First-principles data

[vdW-DF-C09] LiH2N [Pccn]: formation enthalpy = -0.66 eV/atom [experiment: LiH2N (I-4): formation enthalpy = -179.5 kJ/mol, or -0.4651 eV/atom (powder, 298.15 K, National Bureau of Standards selected thermochemical value)]
[LDA] B1 SiC: formation enthalpy = 0.39 eV/atom [experiment: SiC (phase not stated): formation enthalpy = -65.3 kJ/mol (298 K, marked uncertain)]
[PBE] NaCa2V3O10 [P4/mmm]: formation enthalpy = -2.47 eV/atom
[PET-OMat-S (machine-learned potential)] C2 N3 Ti3 V2 [R3m, #160]: formation enthalpy = -1.20 eV/atom
[PBE+D3(BJ)] Al1 As6 B5 [P-6m2, #187]: formation enthalpy = 0.66 eV/atom
[MACE-MPA-0 (machine-learned potential)] TiSiO4 [P-421m]: formation enthalpy = -2.93 eV/atom
[PBEsol] O10 Ta3 V1 [P4mm, #99]: formation enthalpy = -2.59 eV/atom
[PET-OMAD-S (machine-learned potential)] Y4Pd4AlBi [P4/m]: formation enthalpy = -0.88 eV/atom
[PET-OMat-S (machine-learned potential)] Co3 Ga2 Mn3 [P-4m2, #115]: formation enthalpy = -0.10 eV/atom
[PBE] Y2Ni3Si5 [Ibam]: formation enthalpy = -0.80 eV/atom
[PBE] Ge1 O6 Ti2 [C222, #21]: formation enthalpy = -2.56 eV/atom
[PBE] ScInY2O6 [R3] (remark: doubtful: it includes the strain energy of another functional's geometry): formation enthalpy = -3.03 eV/atom